First-principles data

HSE06 predicts that Li$_2$Al$_2$SeTe$_3$ in C2 (remark: doubtful: it includes the strain energy of another functional's geometry) has a formation energy of -0.95 eV/atom.
DD-r2SCANH gives CsKMnCl$_4$Br$_2$ in I$\bar{4}$m2 a largest spin moment on one atom of 3.565 μB.
r2SCAN gives Co2NiIr2Al5 in P-1 (P-1 order) (remark: doubtful: the cells may be in different spin or electronic states, so their differences needn't come from the stated change) an energy relative to the Cm order of 20.15 meV/atom.
TASK gives Mg$_3$Cd$_3$Se$_2$Te$_4$ in P3m1 a mean electron effective mass of 0.23 m_e.
HSE06 predicts that paramelaconite (Cu$_4$O$_3$) (under uniaxial strain of +0.75% in the [100] direction) has a largest spin moment on one atom of 0.725 μB. In the lab, unstrained Cu4O3 (I41/amd) shows an ordered moment of 0.46 μB (single crystal, for Cu, single-crystal neutron diffraction).
rSCAN gives Co$_3$Ni in P$\bar{6}$m2 (ε$_{biax}$ = -0.5% in the (0001) plane) a net magnetic moment of 1.47 μB/atom.
rev-vdW-DF2 gives In2TeSe in P3m1 (P3m1 order with 17% unlike pairs) an energy relative to the P-6m2 order with 33% unlike pairs of 0.993 meV/atom.
PET-OMAD-S (machine-learned potential) predicts that La$_4$Bi$_3$Te in P2/c (remark: doubtful: it relaxed to a cell whose proportions differ from the given one's by over 8%) has a shear modulus (Hill average) of 21.01 GPa, a Young's modulus (Hill average) of 54.75 GPa, a highest zone-centre vibration of the computed cell of 122.5 cm⁻¹, an energy relative to the I4/mmm order of -2.711 meV/atom, a Poisson's ratio (Hill average) of 0.303 and a longitudinal speed of sound in a polycrystal of 3.091 km/s.
r2SCAN predicts that C28F14S2 in P-1 (remark: doubtful: it includes the strain energy of another functional's geometry) has a formation energy of -0.57 eV/atom.
PBEsol gives AgHBr$_2$ in I4/mcm a volume of 19.5 Å³/atom.
HSE06+D3 gives MgSn$_2$O$_3$ in C2/m a calculated band gap of 2.36 eV.
r2SCAN gives CaAl$_2$S$_4$ in I422 ([100] axis strained by +1.6%, remaining dimensions unchanged) a calculated band gap of 4.06 eV. Experiment gives CaAl2S4 (Fddd) an optical gap of 4.83 eV (at 13 K, by optical absorption, on a single crystal).